{"compound": "InGaPSb", "space_group": "R3m", "system": "neutral Ga vacancy, 28-atom cell", "method": "PBEsol", "electronic DOS in a window of about ±0.4 eV centered on the Fermi energy [states/eV per atom]": 0.174}
{"compound": "chromium(III) chloride (CrCl3)", "system": "Mg-on-Cr substitution in a sheet, 1 in 8", "method": "revPBE", "remark": "doubtful: it includes the strain energy of another functional's geometry", "substitution energy [eV]": -0.72}
{"compound": "Sn2SSe", "space_group": "Pmn21", "system": "(100) facet, 6.2 Å film", "method": "PBEsol", "EA [eV]": 4.38}
{"compound": "BaSrCl4", "space_group": "P4/mmm", "system": "(101) surface, 8.2 Å film", "method": "HSE06@PBE", "calculated electronic band gap [eV]": 6.50}
{"compound": "ScAlN2", "space_group": "P4/mmm", "system": "(110) facet, 8.7 Å film", "method": "HSE06", "calculated Eg^dir [eV]": 2.457}
{"compound": "Pb5S4Se", "space_group": "C2/m", "method": "PBE", "min. internuclear distance [Å]": 2.990}
{"compound": "Sn4S5Se3", "space_group": "R3m", "system": "Ga substituting for Sn (next to 4 S and 2 Se), 12.5% Ga", "method": "PBEsol+D3(BJ)", "remark": "doubtful: the moment doesn't fit the electron count, so bands are partly filled on this k-mesh", "total magnetic moment per cell [μB]": 0.779, "largest atomic spin magnetic moment [μB]": 0.181}
{"compound": "Al2CTe", "space_group": "R3m", "system": "(11-20) facet, 3.6 Å film", "method": "HSE06", "calculated electronic band gap [eV]": 2.24}
{"compound": "CdMgZn2Te4", "space_group": "Pm", "method": "rev-vdW-DF2", "electron effective mass [mₑ]": 0.10}
{"compound": "bismuth antimonide (BiSb)", "space_group": "R3m", "system": "(11-20) facet, 8.9 Å film", "method": "HSE06", "calculated electronic band gap [eV]": 0.34}
{"compound": "Ge2SiN4", "space_group": "Pm", "system": "Sb-on-Ge substitution (site 2 of 4), 1 in 8", "method": "PBEsol", "calculated largest gap near EF [eV]": 1.458, "calculated electronic gap between occupied and empty levels [eV]": 0.000}
{"compound": "Ga6Te2Se3S", "system": "sheet", "method": "PBE", "E_form [eV/atom]": -0.52}
{"compound": "Sn2Ge3Si3", "space_group": "P3m1", "method": "PET-OMat-S (machine-learned potential)", "E_form [eV/atom]": 0.10}
{"compound": "WMoSe3Te", "space_group": "P3m1", "system": "Bi substituting for Mo, 1 in 4", "method": "SCAN", "remark": "doubtful: it includes the strain energy of another functional's geometry", "substitution energy [eV]": 4.83}
{"compound": "SnGe4STe4", "space_group": "Cm", "system": "neutral Te vacancy (site 4 of 4), 30-atom cell, from the pure elements", "method": "PET-OMAD-S (machine-learned potential)", "ΔEf [eV]": 1.68}
{"compound": "scheelite hafnium germanate", "method": "revPBE", "calculated electronic band gap [eV]": 3.75}
{"compound": "cerium trialuminide (CeAl3)", "space_group": "Pm-3m", "system": "(111) facet, 14.9 Å film", "method": "r2SCAN", "avg. NN distance rNN [Å]": 2.937, "distance between the top and bottom atomic planes of the slab [Å]": 12.62, "min. internuclear distance [Å]": 2.768}
{"compound": "W3Mo", "space_group": "Immm", "system": "(010) facet, 6.8 Å film", "method": "PBE", "electronic DOS in a window of about ±0.2 eV centered on the Fermi energy [states/eV per atom]": 0.909}
{"compound": "hcp cobalt", "space_group": "P63/mmc", "system": "(0001) facet, 12.1 Å film", "method": "rSCAN", "calculated electronic band gap [eV]": 0.00, "expt.": "bulk Co (P63/mmc): band gap = 0 eV (a metal, no gap)"}
{"compound": "NbMoS2Se2", "space_group": "P-6m2", "system": "neutral Mo-on-Nb antisite, 24-atom cell, from the pure elements", "method": "r2SCAN+D3(BJ)", "ΔEf [eV]": 0.69}
{"compound": "Nb2CS2", "space_group": "R-3m", "system": "sheet, 1 layer", "method": "rev-vdW-DF2", "remark": "doubtful", "E_vac − EF [eV]": 5.78}
{"compound": "Ca3AsCl3", "space_group": "Pm-3m", "system": "neutral Cl interstitial, 28-atom cell, from the pure elements", "method": "r2SCAN", "ΔEf [eV]": -0.45}
{"compound": "Co3Al2Fe", "space_group": "P-3m1", "method": "PBEsol", "E_form [eV/atom]": -0.42}
{"compound": "AgCuAl", "space_group": "Imm2", "method": "MACE-MPA-0 (machine-learned potential)", "second-order elastic constant C44 [GPa]": 63.02, "Hill-averaged Poisson ratio": 0.394}
{"compound": "NiAg2Al3", "space_group": "P4/mmm", "system": "neutral Ag-on-Ni antisite, 24-atom cell, from the pure elements", "method": "MACE-MPA-0 (machine-learned potential)", "ΔEf [eV]": 1.79}
{"compound": "HfTi2GeO8", "space_group": "P2/m", "method": "PBE", "lattice parameter along the a axis [Å]": 4.643, "unit-cell edge length b [Å]": 3.034, "c [Å]": 9.321}
{"compound": "TaW3GeSi7", "space_group": "Cm", "system": "neutral W vacancy (site 1 of 3), 36-atom cell", "method": "PBE", "mean outward relaxation of the nearest neighbours around the defect [Å]": -0.072, "maximum host-atom displacement [Å]": 0.117}
{"compound": "1T-tantalum disulfide", "system": "sheet, 2 layers", "method": "PBE+D3(BJ)", "electronic DOS in a window of about ±0.2 eV centered on the Fermi energy [states/eV per atom]": 0.484}
{"compound": "Sc2S2Se", "space_group": "I-4m2", "system": "(100) facet, 5.7 Å film", "method": "LDA", "IP [eV]": 5.56}
{"compound": "Ti2PdNiSi4", "space_group": "Pm", "method": "PBEsol", "electronic DOS in a window of about ±0.4 eV centered on the Fermi energy [states/eV per atom]": 0.423}
{"compound": "GaAl3N4", "space_group": "P3m1", "system": "(11-20) facet, 7.9 Å film", "method": "PBE", "IP [eV]": 5.64}
{"compound": "Sn2GeSi", "space_group": "R3m", "method": "PBE", "second-order elastic constant C44 [GPa]": 28.59, "Hill-averaged Poisson ratio": 0.234, "Vickers hardness (empirical model) [GPa]": 4.850, "speed of sound (longitudinal, polycrystalline) [km s⁻¹]": 4.367, "S-wave velocity of the polycrystalline material [km s⁻¹]": 2.573, "Debye temperature derived from elastic moduli [K]": 276.5}